Compound  Space group  System  Functional  Remark  Result  measured
Ag2CuAl  P4/mmm, no. 123  -  r2SCAN  doubtful: it includes the strain energy of another functional's geometry  ΔE_f 0.0 eV/atom  -
stannic sulfide (SnS2)  -  freestanding sheet  r2SCAN+rVV10  -  computed band gap 1.9 eV  -
Sn2STe  R-3m, no. 166  -  SevenNet-0 (machine-learned potential)  -  ΔE_f -0.4 eV/atom  -
NaAuO  Cmme, no. 67  -  AM05  -  cell volume per atom 19 A^3/atom  -
indium(II) sulfide (InS)  -  freestanding sheet, bilayer, 180° twist, S on top of S  HSE06@PBE  -  CBM depth below vacuum 4.4 eV  -
Pd4SiGe3  Pm, no. 6  -  PBEsol  -  ΔE_f -0.5 eV/atom  -
Zr4H7O  P-43m, no. 215  -  PBEsol  doubtful  density of states within about 0.4 eV of the Fermi energy 0.296 states/eV per atom  -
GaS  -  sheet, two layers, turned 180°, S over a hollow  GLLB-SC  -  computed band gap 3.3 eV  -
HfZrV4  Pmma  2 + 2 superlattice  SCAN  -  density of states within about 0.4 eV of the Fermi energy 1.730 states/eV per atom  -
Bi2AlRuO6  R3  1 + 1 superlattice  PBE  -  crystallographic density D_x 8.867 g/cm3; average nearest-neighbour interatomic distance 2.041 Å; a-axis lattice constant 5.605 Å; length of lattice vector c 13.26 Å; mean interatomic distance between ruthenium and its 6 nearest neighbouring atoms 2.077 Å; mean interatomic distance between aluminum and its 6 nearest neighbouring atoms 1.940 Å  -
Ti2Ga  P63/mmc  -  MACE-MPA-0 (machine-learned potential)  -  ΔE_f -0.4 eV/atom  formation enthalpy = -117 kJ/mol (give or take 0.015, by high-temperature direct synthesis calorimetry)
BiSbTe3  -  freestanding sheet  HSE06  -  computed band gap 1.2 eV  -
TaMo  Pm-3m, no. 221  superlattice, 1/1 stacking  LDA  -  cell volume per atom 16 A^3/atom  -
Ga3AlAs4  Amm2, no. 38  -  PBE  doubtful: it includes the strain energy of another functional's geometry  ΔE_f -0.4 eV/atom  -
moly disulfide (MoS2)  -  freestanding sheet, double layer, 180° relative rotation, S facing a hollow of the other layer  SevenNet-0+D3(BJ) (machine-learned potential)  -  adhesion energy between the two layers 0.531 J m-2  -
Hf2MoWN4  P-6m2, no. 187  superlattice, 1/1 stacking  PBE  -  cell volume per atom 11 A^3/atom  -
TiPd2NiSi4  Pm  -  rSCAN  doubtful: the average over energy may be far from the value at the Fermi level itself, and can even change the other way  density of states within about 0.4 eV of the Fermi energy 0.477 states/eV per atom  -
niobium(IV) sulfide (NbS2)  -  freestanding sheet  r2SCAN+rVV10  -  density of states within about 0.2 eV of the Fermi energy 0.925 states/eV per atom  -
tin(IV) oxide (SnO2)  -  freestanding sheet, bilayer, 180° twist, O on top of O  HSEsol  -  CBM depth below vacuum 5.7 eV  -
CoRhNi2Cu2  Pmm2, no. 25  superlattice, 2/2 stacking  PBEsol  -  crystallographic density D_x 9.922 g/cm3; average nearest-neighbour interatomic distance 2.466 Å; a-axis lattice constant 2.542 Å; b-axis lattice constant 3.516 Å; length of lattice vector c 15.22 Å; mean interatomic distance between cobalt and its 12 nearest neighbouring atoms 2.491 Å  -
cubic dirubidium selenide  -  -  PBE  -  cell volume per atom 44 A^3/atom  volume = 42.97 Å³/atom (diffraction)
Mg6SSe5  Cm  -  PBE  -  ΔE_f -1.3 eV/atom  -
Mn2Al2SiGe  P4mm, no. 99  superlattice, 1/1 stacking  SevenNet-0 (machine-learned potential)  -  modulus of rigidity (Hill average) 22.55 GPa; Hill Young's modulus E_H 63.60 GPa; highest Gamma-point phonon wavenumber of the calculated cell 305.2 cm^-1; Hill-averaged Poisson ratio 0.410; v_L (polycrystal) 5.402 km s⁻¹; v_t (polycrystal) 2.107 km s⁻¹  -
plumbous iodide (PbI2)  -  freestanding sheet, bilayer, 180° twist, I above subsurface I  SCAN  -  computed minimum vertical band gap 2.769 eV  -
TaSnS2  P6_3/mmc, no. 194  -  PET-MAD-S 1.6 (machine-learned potential)  -  cell volume per atom 21 A^3/atom  volume = 20.49 Å³/atom (diffraction)
iron dibromide (FeBr2)  -  freestanding sheet, bilayer, 0° twist, Br over deeper-lying Br  r2SCAN+rVV10  -  work function Φ 5.3 eV  -
cubic strontium titanium trioxide  Pm-3m, no. 221  -  r2SCAN  doubtful  reciprocal of the direction-averaged inverse hole effective mass 1.157 m0  -
InGaS2  -  freestanding sheet, two monolayers stacked with a 180° twist, sulfur above indium  r2SCAN  -  computed minimum vertical band gap 1.931 eV  -
NbMoSe2S2  P-6m2, no. 187  superlattice, 4/4 stacking  PBE+D3(BJ)  -  ΔE_f -0.9 eV/atom  -
InGaP2  Pmc2_1, no. 26  superlattice, 1/1 stacking  revPBE  -  computed band gap 0.9 eV  InGaP2 (alloy, F-43m): band gap = 1.9 eV (295 K)
Be2YNbGe2  P-3m1, no. 164  -  r2SCAN  -  cell volume per atom 16 A^3/atom  -
Ga6As4BiSb  Pmn21  2 + 2 superlattice  PBE  -  mean interatomic distance between antimony and its 4 nearest neighbouring atoms 2.649 Å  -